First-principles data

ordered WGe$_{0.5}$Si$_{0.5}$O$_4$ in P$\bar{4}$m2 by PET-OMat-S (machine-learned potential) (remark: without LO-TO splitting) -> top optical phonon 1046 cm⁻¹
Al$_2$Ni in P$\bar{3}$m1, -1.6% uniaxial strain along [0001] by DFT (PBEsol) (remark: without LO-TO splitting) -> top optical phonon 376 cm⁻¹
GaRbF$_4$ in I$\bar{4}$m2, on the lattice of CsGaF4 by DFT (PBE) (remark: without LO-TO splitting) -> top optical phonon 585 cm⁻¹
AlAgTe$_2$ in P$\bar{3}$m1, +1.5% biaxial strain in the (0001) plane by PET-OMat-S (machine-learned potential) (remark: without LO-TO splitting) -> top optical phonon 259 cm⁻¹
LaBa$_2$SbO$_6$ in R$\bar{3}$, -1% biaxial strain in the (0001) plane by r2SCAN meta-GGA (remark: without LO-TO splitting) -> top optical phonon 734 cm⁻¹
NbSe2, sheet by DFT (PBEsol) (remark: without LO-TO splitting) -> top optical phonon 295 cm⁻¹
AuAsO$_2$ in R$\bar{3}$m by PET-OMat-S (machine-learned potential) (remark: without LO-TO splitting) -> top optical phonon 545 cm⁻¹
MoHfCN in P3m1 by DFT (PBEsol) (remark: without LO-TO splitting) -> top optical phonon 630 cm⁻¹
HfSi$_2$O$_6$ in C2/c by MACE-MPA-0 (machine-learned potential) (remark: without LO-TO splitting) -> top optical phonon 1045 cm⁻¹
ordered Ge$_{0.75}$Si$_{0.25}$ in P$\bar{4}$m2, +2% uniaxial strain along [001], other dimensions held by r2SCAN meta-GGA (remark: without LO-TO splitting) -> top optical phonon 397 cm⁻¹
Ga$_2$In$_3$N$_3$As$_2$ in Imm2 by PET-OMAD-S (machine-learned potential) (remark: without LO-TO splitting) -> top optical phonon 520 cm⁻¹
ordered Cd$_{0.75}$Hg$_{0.25}$S$_{0.5}$Se$_{0.5}$ in Pmm2 by PBE+D3(BJ) (remark: without LO-TO splitting) -> top optical phonon 269 cm⁻¹
AlGaInAs$_3$ in Cm by r2SCAN meta-GGA (remark: without LO-TO splitting) -> top optical phonon 352 cm⁻¹
Co$_3$CdMg$_2$O$_6$ in P3m1 by PET-OMat-S (machine-learned potential) (remark: without LO-TO splitting) -> top optical phonon 579 cm⁻¹
zinc-blende InP, +0.5% biaxial strain in the (001) plane by PBEsol+D3(BJ) (remark: without LO-TO splitting) -> top optical phonon 309 cm⁻¹ [experiment: unstrained InP (zincblende, F-43m): highest zone-centre phonon 308.2 cm⁻¹ (4.2 K, quoted from earlier work)]
ordered ZnS$_{0.5}$Se$_{0.5}$ in P3m1, +0.5% biaxial strain in the (0001) plane by DFT (PBE) (remark: without LO-TO splitting) -> top optical phonon 283 cm⁻¹
rutile FeF$_2$ in P4$_2$/mnm, -0.5% uniaxial strain along [001] by SevenNet-0 (machine-learned potential) (remark: without LO-TO splitting) -> top optical phonon 362 cm⁻¹ [experiment: unstrained FeF2 (P42/mnm): highest zone-centre phonon 496 cm⁻¹ (polarized Raman scattering at room temperature)]
ordered In$_{0.25}$Ga$_{0.75}$As$_{0.5}$Sb$_{0.5}$ in P3m1, +2.4% biaxial strain in the (0001) plane, other dimensions held by DFT (PBE) (remark: without LO-TO splitting) -> top optical phonon 225 cm⁻¹
AlGaCO in P3m1, +3.6% uniaxial strain along [0001] by MACE-MPA-0 (machine-learned potential) (remark: doubtful: it relaxed to a cell whose proportions differ from the given one's by over 8%; without LO-TO splitting) -> top optical phonon 652 cm⁻¹
GeSe, 2D form, +1% biaxial strain in its plane by PET-OMAD-S (machine-learned potential) (remark: without LO-TO splitting) -> top optical phonon 233 cm⁻¹
Hg$_3$Au in Pm$\bar{3}$n by PET-OMat-S (machine-learned potential) (remark: without LO-TO splitting) -> top optical phonon 134 cm⁻¹
CrBr$_3$, 2D form by DFT-LDA (remark: without LO-TO splitting) -> top optical phonon 320 cm⁻¹
ordered Sn$_{0.75}$Ge$_{0.25}$ in P$\bar{4}$m2, -0.8% biaxial strain in the (001) plane by PW91 (remark: without LO-TO splitting) -> top optical phonon 201 cm⁻¹
ordered Mg$_{0.5}$Hg$_{0.5}$S in R3m, +3% biaxial strain in the (0001) plane by DFT (PBEsol) (remark: without LO-TO splitting) -> top optical phonon 321 cm⁻¹